At the PBE+U level, Sr4Fe2NiPtO12 (I4/mmm, tetragonal) (remark: doubtful: it includes the strain energy of another functional's geometry) shows a formation energy referenced to the P4/mmm phases of Sr2FeNiO6 and Sr2FePtO6 of -47.55 meV per atom.
According to PET-MAD-S 1.6 (machine-learned potential), a neutral missing Cd atom (next to 2 S and 4 Se) in Cd2SSe (P4/mmm, tetragonal) (32 atoms per supercell, pure elements as reference) has a ΔEf of 2.34 eV.
According to DFT (LDA), Sc substituting for Mo in WMoS2Se2 (P-6m2, hexagonal) (1/4 substitution) (remark: doubtful: it includes the strain energy of another functional's geometry) has a ΔE_sub of 0.22 eV.
At the DFT (LDA) level, As substituting for Ge (site 2 of 5) in SnGe (Imm2, orthorhombic) (As doping level: 20%) shows a D(E) averaged from about 0.4 eV below to about 0.4 eV above EF of 0.281 states/eV per atom.
According to DFT-PBEsol, CrB-type CaSi (Cmcm, orthorhombic) has a lattice parameter a of 4.485 Å, a unit-cell parameter b of 10.66 Å, a c of 3.869 Å, a density ρ of 2.447 g/cc, an average distance from each atom to its closest neighbor of 2.745 Å and a shortest nearest-neighbor distance of 2.435 Å. In experiments on it, a = 4.59, b = 10.795, c = 3.91 Å (diffraction, on the paper's own axes) and the density is 2.39 g/cm³.
According to DFT-r2SCAN, the PtAu (10-10) surface (R-3m, rhombohedral) (d_slab = 4.9 Å) has a work function of 5.73 eV.
At the PBEsol0 level, TiSi4C5 (Imm2) shows a computed energy gap of 2.77 eV.
At the DFT-PBE level, Se substituting for As (site 1 of 2) in Ga3NAs2 (P3m1, trigonal) (1/8 substitution) shows a D(E) averaged from about 0.4 eV below to about 0.4 eV above EF of 0.089 states/eV per atom.
At the rev-vdW-DF2 level, a sheet of InOBr (Pmmn) (2 layers) shows an E_vac − E_CBM of 5.28 eV.
At the DFT-PBEsol level, a neutral O interstitial in rocksalt MnO (supercell size: 32 atoms) (remark: not the ground state; doubtful) shows a maximum site-projected spin moment of 4.135 μ_B.
According to SevenNet-l3i5 (machine-learned potential), La2AlGaO6 (R-3, rhombohedral) has a cell volume per atom of 11.6 Å^3/atom.
At the DFT-PBEsol level, the rutile VO2 (100) surface (d_slab = 11.3 Å) shows a D(E) averaged from about 0.2 eV below to about 0.2 eV above EF of 0.472 states/eV per atom, a spin polarisation near the Fermi level of 79.55 % and a maximum site-projected spin moment of 0.975 μ_B.
At the SevenNet-l3i5 (machine-learned potential) level, a neutral O interstitial in In4NPAs2 (P1) (32-atom cell, from the pure elements) shows a ΔEf of -1.24 eV.
At the PET-OMat-S+D3(BJ) (machine-learned potential) level, WMoSSe3 (Pmn21) shows a cell volume per atom of 19.3 Å^3/atom.
At the DFT-r2SCAN level, the Ge (111) surface (19.5 Å layer with hydrogen surface passivation) (remark: doubtful: it includes the strain energy of another functional's geometry) shows a surface formation energy with respect to the bulk and H2 molecules of 0.317 J/m^2.
According to DFT-HSE06, an atomically thin sheet of 1T-CrTe2 (P-3m1, trigonal) (1L nanosheet) has a magnetization M of 0.82 Bohr magnetons per atom.
According to SevenNet-0 (machine-learned potential), Na6Li2HfO6 (P1, triclinic) has a Debye temperature from elastic wave velocities of 427.8 K.
At the DFT-r2SCAN level, a neutral In interstitial in Cd2InGa3O8 (R-3m, rhombohedral) (28 atoms per supercell, pure elements as reference) (remark: doubtful: it includes the strain energy of another functional's geometry) shows a ΔEf of 4.91 eV.
At the DFT-PBE level, the MnCo2Au (110) surface (Pmm2, orthorhombic) (d_slab = 6.4 Å) shows a work function of 4.65 eV.
According to DFT-PBEsol, K2As2SnS6 (P-3, trigonal) has a lattice parameter a of 6.668 Å and a c of 7.228 Å. As measured, it has a = 6.717, c = 7.204 Å (single crystal, single-crystal X-ray diffraction).
According to PBE+D3(BJ), the (110) surface of zinc-blende GaP (F-43m) (11.5 Å film) has a surface energy σ of 1.02 J/m^2. Measurements on it find a surface energy of 1.9 J/m² (zinc-blende, (110) face).
According to PW91, the hexagonal LaCl3 (0001) surface (P6_3/m, hexagonal) (d_slab = 4.4 Å) has an ionization potential (IP) of 8.32 eV.
At the DFT-PBE level, the CoPtNi (11-20) surface (P3m1, trigonal) (d_slab = 5.3 Å) shows a magnetization M of 1.00 Bohr magnetons per atom.
According to DFT (LDA), GeSiN2O (P21) has a computed minimum vertical band gap of 3.980 eV.
According to PBE+D3(BJ), an atomically thin sheet of 1T-SnSSe (4-layer) (remark: doubtful) has an E_vac − E_CBM of 5.92 eV.
At the rev-vdW-DF2 level, a neutral missing Se atom (site 2 of 3) in NbMoSe3Te (P3m1, trigonal) ((0001) biaxial strain ε = +0.8% (indexed on the ordered crystal's axes), 24 atoms per cell) shows a mean radial shift ⟨Δr⟩ of the defect's first neighbours (negative if inward) of 0.196 Å and a maximum atomic displacement in the host lattice of 0.248 Å.
At the DFT-PBEsol level, a neutral missing N atom (site 1 of 8) in GeSi2N4 (Pm, monoclinic) (supercell size: 28 atoms) (remark: doubtful: the moment doesn't fit the electron count, so bands are partly filled on this k-mesh) shows a total magnetic moment per cell of 0.790 μ_B and a maximum site-projected spin moment of 0.118 μ_B.
According to DFT-r2SCAN, a neutral O interstitial in Sr3CuFe2O6 (P4/mmm, tetragonal) (48 atoms per supercell, pure elements as reference) (remark: doubtful: it includes the strain energy of another functional's geometry) has a ΔEf of -2.81 eV.
According to DFT-PBEsol, InGaAlAs3 (P3m1, trigonal) has a formation energy per atom of -0.28 eV/atom.
According to MACE-MPA-0 (machine-learned potential), the (111) surface of NiTi2 (Fm-3m) (6.8 Å film) has a surface energy σ of 1.38 J/m^2.
At the DFT-PBE level, Pt4NiSi5 (P3m1, trigonal) shows a D(E) averaged from about 0.4 eV below to about 0.4 eV above EF of 0.387 states/eV per atom.
At the SevenNet-l3i5+D3(BJ) (machine-learned potential) level, a neutral Se vacancy (site 1 of 3) in In3GaTeSe3 (P3m1) (32-atom cell, from the pure elements) shows a ΔEf of 1.93 eV.